Calculated properties

According to GGA-PBEsol, orthorhombic AuCu$_2$PtZn$_4$ (space group Pmmm) has a volume of 13.6 Å³/atom.
According to GFN1-xTB (tight binding), tetragonal AlGa$_2$P$_3$ (space group I$\bar{4}$m2) has a shear modulus (Hill average) of 37.02 GPa, a Young's modulus (Hill average) of 94.32 GPa, an elastic constant C11 of 125.5 GPa, an elastic constant C12 of 31.07 GPa, an elastic constant C13 of 52.31 GPa and an elastic constant C33 of 103.3 GPa.
At the GW (G0W0@LDA) level, HfTiO4 (space group P-4m2) shows a theoretical smallest direct gap of 4.045 eV.
At the PET-OMAD-S (machine-learned potential) level, monoclinic Ge$_5$N$_8$Si (space group Pm) shows a volume of 12.0 Å³/atom.
According to GGA-PBEsol, monoclinic Al$_2$NbS$_8$Ta (space group C2) ((001) biaxial strain, ε = -3%) has a theoretical smallest direct gap of 1.449 eV.
According to PET-OMat-S (machine-learned potential), tetragonal Cr$_3$GaP (space group P$\bar{4}$2$_1$m) has a volume of 14.2 Å³/atom.
At the GGA-PBE level, HfTaSi (space group Pnma) shows a lowest optical phonon at the zone centre (negative if imaginary) of 89.23 cm⁻¹.
According to GGA-PBEsol, AlGaMgO4 (space group R3m) (at 9 GPa) has a volume of 9.9 Å³/atom.
According to SevenNet-0 (machine-learned potential), CsRb3H2Br2 (space group I4/mmm) (remark: without LO-TO splitting) has a highest zone-center phonon frequency of 455 cm-1.
At the r²SCAN+rVV10 level, La2LuAlO6 (space group C2/m) shows a hole mass (harmonic mean over directions) of 1.378 m_e.
According to LDA, trigonal PtS$_2$Se$_2$Ti (space group P$\bar{3}$m1) (cell parameters taken from SnPtS$_2$Se$_2$) (remark: doubtful) has a density of states within about 0.2 eV of the Fermi level of 0.240 states/eV per atom.
At the LDA level, CuInSe2 (space group I41/amd) shows a density of states within about 0.2 eV of the Fermi level of 0.476 states/eV per atom.
According to GGA-PBE, orthorhombic NbO$_4$Sc (space group Cmmm) (under uniaxial strain of +1.5% in the [100] direction) (remark: without LO-TO splitting) has a highest zone-center phonon frequency of 754 cm-1.
According to GGA-PBEsol, ScInN2 (space group R-3m) (-1% biaxial strain in the (0001) plane) has an energy relative to the unstrained cell of 3.538 meV/atom and a mean in-plane stress, positive in tension of -4.576 GPa.
According to PBEsol+D3(BJ), BaCaSn2O6 (space group P4/mmm, tetragonal) (remark: doubtful) has a hole mass (harmonic mean over directions) of 1.701 m_e.
According to GGA-PBEsol, TiCoNi2Al4 (space group Pm) has a density of 4.965 g/cm³, a mean distance to the nearest neighbour of 2.408 Å, a lattice constant a of 6.059 Å, a lattice constant b of 2.778 Å, a lattice constant c of 6.606 Å and a β of the conventional cell of 92.63 °.
At the GGA-PBEsol level, tetragonal GaTi$_3$ (space group I4/mmm) shows a formation energy of -0.34 eV/atom.
According to r²SCAN, tetragonal O$_6$SnSr$_2$Ti (space group P4/mmm) (sheared by +2.25% between the [110] and [001] axes) has a theoretical band gap of 3.08 eV.
According to PET-MAD-S 1.6 (machine-learned potential), hexagonal NaPZn (space group P6$_3$mc) (cell parameters taken from NaSnP) (remark: without LO-TO splitting) has a highest zone-center phonon frequency of 376 cm-1.
At the GGA-PBE level, rhombohedral AlGa$_3$Sb$_4$ (space group R3m) (under uniaxial strain of +1% in the [0001] direction) shows a volume of 30.3 Å³/atom.
At the HSE06@PBE level, CaCl2 (space group Fm-3m) shows a theoretical band gap of 6.39 eV. In experiments on CaCl2 (Pnnm), the band gap is 10.5 eV (single crystal, XPS and quantum yield).
At the GGA-PBE level, tetragonal BiO$_{10}$TaV$_2$ (space group P4) (remark: doubtful: it includes the strain energy of another functional's geometry) shows a formation energy of -1.97 eV/atom.
At the r²SCAN level, a sheet of SbScSeTe$_2$ (remark: doubtful) shows an ionization energy of 6.09 eV.
According to r²SCAN, tetragonal GeHfO$_4$ (space group P$\bar{4}$m2) (remark: doubtful: it includes the strain energy of another functional's geometry) has a formation energy of -2.60 eV/atom.
At the PET-OMat-S (machine-learned potential) level, trigonal FeLi$_2$P$_2$Se$_6$ (space group P312) shows an elastic constant C44 of 11.51 GPa, a Poisson's ratio (Hill average) of 0.271, a longitudinal speed of sound in a polycrystal of 3.708 km/s, a transverse speed of sound in a polycrystal of 2.078 km/s and an elastic Debye temperature of 244.8 K.
At the revPBE level, trigonal As$_2$BIn (space group P3m1) shows a density of states within about 0.2 eV of the Fermi level of 0.161 states/eV per atom and a mean Fermi velocity of 3.616 10⁵ m/s.
At the LDA level, rhombohedral Ga$_3$InSb$_4$ (space group R3m) shows a density of 5.752 g/cm³, a mean distance to the nearest neighbour of 2.642 Å, a lattice constant a of 4.355 Å, a lattice constant c of 42.77 Å and a mean distance from the In site to its 4 nearest neighbours of 2.746 Å.
According to MEAM (force field), rhombohedral FeNi (space group R$\bar{3}$m) (under uniaxial strain of +1% in the [11$\bar{2}$0] direction) has a volume of 11.5 Å³/atom. Experimentally, unstrained FeNi (P4/mmm) has a volume of 11.49 Å³/atom (diffraction).
At the LAK level, rhombohedral CrF$_3$ (space group R$\bar{3}$c) shows a net magnetic moment of 0.75 μB/atom.
According to GGA-PBE, half-Heusler GePtTi (space group F$\bar{4}$3m) has a theoretical band gap of 0.86 eV.
At the GGA-PBE level, cubic AlN$_4$Sc$_3$ (space group Pm$\bar{3}$m) shows a volume of 10.9 Å³/atom.
At the HSE06@PBE level, monoclinic CO$_4$Si (space group C2) shows a theoretical smallest direct gap of 8.314 eV.